DFT results

orthorhombic SnPb<sub>2</sub>SeTe<sub>2</sub> (#44) by DD-r2SCANH => calculated VBM–CBM gap 0.54 eV
trigonal CoCs<sub>2</sub>S<sub>2</sub>F (#164) by HSE06 => calculated VBM–CBM gap 2.20 eV
rhombohedral silicon phosphide (SiP) (#160), using the GeP cell parameters by HISS => calculated VBM–CBM gap 0.97 eV [experimental value: unstrained SiP (Cmc21): band gap = 1.71 eV]
tetragonal RaBaTe<sub>6</sub> (#81) by HSE06 => calculated VBM–CBM gap 1.20 eV
orthorhombic NbTaHfC<sub>2</sub> (#44), +2% equibiaxial strain in (001) by HSE06 => calculated VBM–CBM gap 0.00 eV
tetragonal In<sub>2</sub>Pd (#140) by LDA (VWN) => calculated VBM–CBM gap 0.00 eV
orthorhombic In<sub>5</sub>Pd<sub>2</sub>Sr (#71) by HSE03 => calculated VBM–CBM gap 0.00 eV
hexagonal potassium bismuthide (K<sub>3</sub>Bi) (#194), using the K<sub>3</sub>Sb cell parameters by WC => calculated VBM–CBM gap 0.17 eV
orthorhombic MoTi<sub>3</sub>CN (#44) by HISS => calculated VBM–CBM gap 0.00 eV
tetragonal Pd<sub>5</sub>TiP (#123) by HISS => calculated VBM–CBM gap 0.00 eV
trigonal FeNaO<sub>6</sub>Br (#149) by PBEsol => calculated VBM–CBM gap 0.00 eV
monoclinic SnPb<sub>3</sub>Se<sub>2</sub>S<sub>2</sub> (#12) by HISS => calculated VBM–CBM gap 0.59 eV
orthorhombic selenium(IV) oxide (SeO<sub>2</sub>) (#19) by B1WC => calculated VBM–CBM gap 4.67 eV
rhombohedral Pb<sub>2</sub>NaKBr<sub>6</sub> (#146), under uniaxial strain of +1.6% in the [1-100] direction by r2SCAN+rVV10 => calculated VBM–CBM gap 3.15 eV
trigonal TiSn<sub>2</sub>S<sub>2</sub>Se<sub>4</sub> (#164) by r2SCAN+D3(BJ) => calculated VBM–CBM gap 0.31 eV
monoclinic In<sub>6</sub>P<sub>3</sub>SbAs<sub>2</sub> (#8) by HSE06 => calculated VBM–CBM gap 0.44 eV